Computed values

CoAuSn<sub>2</sub> in P-3m1, #164
functional: PBEsol+DMFT
calculated band gap E<sub>g</sub>: 0.00 eV

ErSF in P4/nmm, #129
functional: DFT (PBEsol)
remark: not the ground state
cell volume per atom: 15.6 Å³/atom
experimental value: volume = 15.94 Å³/atom (diffraction)

Mg<sub>2</sub>ZnN<sub>2</sub> in I4/mmm, #139, +2% uniaxial strain along [100]
functional: r2SCAN meta-GGA
cell volume per atom: 12.0 Å³/atom

HfCuSn in F-43m, on the lattice of HfIrSn
functional: HISS+SOC
calculated band gap E<sub>g</sub>: 0.00 eV

AlGeSi<sub>6</sub> in R3, #146
functional: r2SCAN meta-GGA
ΔE<sub>f</sub>: 0.22 eV/atom

SnPbGe<sub>4</sub>S<sub>2</sub>Te<sub>4</sub> in Cm, #8, -1.5% biaxial strain in the (001) plane
functional: r2SCAN meta-GGA
cell volume per atom: 27.4 Å³/atom

SnPb<sub>3</sub>S<sub>3</sub>Se in R3m, #160
functional: DFT-LDA
ΔE<sub>f</sub>: -0.55 eV/atom

Ni<sub>2</sub>AuAl in P4/mmm, #123
functional: HSE12s
remark: without LO-TO splitting
highest-frequency Γ mode without LO–TO splitting: 267 cm⁻¹

L12 TiCo<sub>3</sub>, +2.4% biaxial strain in the (110) plane
functional: DFT (PBEsol)
lowest zone-center optical phonon frequency (negative if imaginary): 164.7 cm⁻¹

FrAg<sub>3</sub>S<sub>2</sub> in P-3m1, #164
functional: r2SCAN meta-GGA
ε(0): 6.4

CdAlPS in R3m, #160
functional: DFT (PBEsol)
ΔE<sub>f</sub>: -0.63 eV/atom

Hf2SnS4Se2 in P3m1
functional: vdW-DF-C09
remark: doubtful: it includes the strain energy of another functional's geometry
ΔE<sub>f</sub>: -1.31 eV/atom

MgCr<sub>2</sub>SnO<sub>6</sub> in R3, #146
functional: HISS
directionally averaged hole effective mass (harmonic mean): 2.419 m₀
largest atomic spin magnetic moment: 2.635 μ_B

CaClI in C2/m, #12, +3% uniaxial strain along [001], other dimensions held
functional: HSE06+D3
remark: without LO-TO splitting
highest-frequency Γ mode without LO–TO splitting: 232 cm⁻¹

Sr2Zn3CdO6 in C2
functional: HSE06 hybrid DFT
calculated minimum direct band gap: 2.467 eV

SrLu<sub>2</sub>S<sub>2</sub>H<sub>4</sub> in I4/mmm, #139
functional: r2SCAN meta-GGA
remark: without LO-TO splitting
highest-frequency Γ mode without LO–TO splitting: 1136 cm⁻¹